Simulation summary

Crystal & Symmetry & System & Theory & Remark & Result & lab value \\
\hline
Ga$_4$NAs$_2$Sb & I$\bar{4}$2m & - & LDA & - & V/N 20.0 Å³ per atom & - \\
Sc3Pd2Ga & P4/mmm & - & r²SCAN & - & V/N 18.1 Å³ per atom & - \\
La5YCl6 & Cm & - & SevenNet-l3i5 (machine-learned potential) & doubtful: it includes the strain energy of another functional's geometry & mixing energy relative to YCl and LaCl in the R$\bar{3}$m structure 25.70 meV atom⁻¹ & - \\
Ti & Ibam & - & MS-PBEl & - & near-Fermi-level density of states (DOS, window half-width ≈ 0.2 eV) 1.050 states/eV per atom & - \\
Hg$_4$Se$_3$Te & Pmm2 & - & PET-OMat-S (machine-learned potential) & - & ΔH$_f$ -0.18 eV per atom & - \\
Ir$_3$In & I4/mmm & - & PET-OMAD-S (machine-learned potential) & - & V/N 15.1 Å³ per atom & - \\
Ba$_4$BiAs$_3$O$_{10}$ & P1 & - & SevenNet-0+D3(BJ) (machine-learned potential) & - & bulk modulus B 39 GPa & - \\
In2GaN3 & P-3m1 & on the lattice of Sc2GaN3 & PBEsol & - & avg. NN distance r$_{NN}$ 2.174 Å; average distance from the In site to its 6 nearest neighbors 2.239 Å & - \\
Na2YBiO4 & P2/m & - & PBEsol & - & m$_h$* (harmonic average over directions) 1.008 m_e; VRH shear modulus G 46.43 GPa; Young's modulus (Voigt–Reuss–Hill average) 116.9 GPa; Poisson's ratio (Hill) 0.259; isotropic aggregate V$_P$ 4.915 km s⁻¹ & - \\
PbZn3Se2Te2 & Amm2 & - & r²SCAN & - & static k value 16.6 & - \\
PtCuAl$_2$ & P$\bar{6}$m2 & - & HSE06 & - & calculated bandgap energy 0.00 eV & - \\
PtCu2 & P-3m1 & - & r²SCAN & - & V/N 13.0 Å³ per atom & - \\
NiTeSe$_4$ & P$\bar{1}$ & - & rVV10 & - & mass per unit volume 5.842 g/cm³; avg. NN distance r$_{NN}$ 2.537 Å; a 3.796 Å; b lattice parameter 5.944 Å; c lattice constant 6.751 Å; average distance from the Ni site to its 6 nearest neighbors 2.479 Å & - \\
InAl$_2$As$_3$ & P3m1 & - & HSE06 & - & calculated bandgap energy 1.67 eV & - \\
HfTiMo$_2$N$_4$ & P2/m & - & HSE06 & doubtful: it includes the strain energy of another functional's geometry & ΔH$_f$ -0.94 eV per atom & - \\
Au$_2$CuAl & P4/mmm & - & HSE06 & doubtful: it includes the strain energy of another functional's geometry & ΔH$_f$ -0.28 eV per atom & - \\
RbNaCdF$_6$ & P312 & - & PBEsol & doubtful: a missing or small moment may come from starting with too little spin, or none & near-Fermi-level density of states (DOS, window half-width ≈ 0.2 eV) 1.217 states/eV per atom & - \\
ZrSn2S3Se3 & R3 & - & r²SCAN+D3(BJ) & - & effective mass of electrons 0.54 m_e & - \\
Cd$_2$HgZnTe$_4$ & Cm & - & HSE06 & without LO-TO splitting & highest-frequency Γ mode without LO–TO splitting 168 cm-1 & - \\
In2SbSe & P4/mmm & on the lattice of In2SbTe & HSE06 & - & softest optical mode frequency at q = 0 (negative if unstable) -56.52 cm-1 & - \\
Ca$_5$NbO$_6$ & C2/m & +2.4% strain along the [100] axis, no transverse cell relaxation & r²SCAN & - & near-Fermi-level density of states (DOS, window half-width ≈ 0.4 eV) 0.517 states/eV per atom; energy relative to the unstrained structure 5.390 meV atom⁻¹; stress along the uniaxial loading direction (positive for tension) 5.319 GPa & - \\
D022 VPd$_3$ & - & sheared by +4.5% between the [100] and [001] axes & r²SCAN & - & softest optical mode frequency at q = 0 (negative if unstable) 142.0 cm-1 & - \\
CdGe$_2$SiP$_4$ & Fmm2 & - & PBEsol & - & near-Fermi-level density of states (DOS, window half-width ≈ 0.2 eV) 0.126 states/eV per atom; VRH shear modulus G 32.19 GPa; Young's modulus (Voigt–Reuss–Hill average) 81.56 GPa; Poisson's ratio (Hill) 0.267; isotropic aggregate V$_P$ 4.853 km s⁻¹; aggregate shear-wave velocity V$_S$ 2.737 km s⁻¹ & - \\
Li$_2$InAlSe$_2$S$_2$ & C2 & - & r²SCAN+D3(BJ) & - & V/N 22.4 Å³ per atom & - \\
Mg$_4$SeTe$_3$ & I$\bar{4}$2m & -0.8% equibiaxial strain in (001) & PBEsol & - & V/N 31.3 Å³ per atom & - \\
Mn$_2$SnTe$_4$ & Cmmm & - & LDA & not the ground state & bulk modulus B 49 GPa & - \\
YNbO$_4$ & F$\bar{4}$3m & - & PBEsol & - & ΔH$_f$ -2.96 eV per atom & - \\
LaSc$_5$O$_9$ & Cm & -2.4% strain along the [010] axis, no transverse cell relaxation & r²SCAN & - & softest optical mode frequency at q = 0 (negative if unstable) 101.3 cm-1; relative permittivity ε$_r$ (electronic contribution, averaged over directions) 4.633; directionally averaged long-wavelength refractive index 2.152 & - \\
GaSn & P$\bar{6}$m2 & - & r²SCAN & - & mass per unit volume 6.753 g/cm³; avg. NN distance r$_{NN}$ 3.189 Å; a 3.210 Å; c lattice constant 5.191 Å; average distance from the Ga site to its 12 nearest neighbors 3.200 Å & - \\
CdPbSeTe & P3m1 & - & SCAN+rVV10 & - & V/N 35.9 Å³ per atom & - \\
BiOF & P6$_3$mc & - & r²SCAN+D3(BJ)-ATM & - & ΔH$_f$ -1.85 eV per atom & - \\
tellurobismuthite (Bi$_2$Te$_3$) & - & uniaxial strain ε = -1.2% along [1$\bar{1}$00] & GFN1-xTB (tight binding) & - & V/N 30.2 Å³ per atom & unstrained Bi2Te3 (R-3m): volume 33.95 Å³/atom (diffraction) \\